DFT results

When Pd₇Te₄ (#215) is calculated with DFT (r2SCAN), the atomic volume is 21.4 Å³ per atom.

When HfZrCu (#129) is calculated with DFT (r2SCAN), the atomic volume is 18.9 Å³ per atom.

We ran DFT (r2SCAN) on TlVO₂F₂ (#40) and found that its atomic volume is 15.8 Å³ per atom.

We ran DFT (r2SCAN) on ScCuSi (#189) and found that its atomic volume is 15.4 Å³ per atom.

We ran rev-vdW-DF2 on Na₂BaH₃Cl (#107) and found that its atomic volume is 19.9 Å³ per atom.

When LiMg₂Ir (#225) is calculated with DFT (LDA), the atomic volume is 15.1 Å³ per atom.

When WMo₂O₉ (#38) is calculated with r2SCAN+D4, the atomic volume is 13.1 Å³ per atom.

We ran DFT (r2SCAN) on BaHf(BO3)2 (R-3) and found that its atomic volume is 13.0 Å³ per atom. In experiments on BaHf(BO3)2 (R3c), the volume is 13.00 Å³/atom (295 K, diffraction).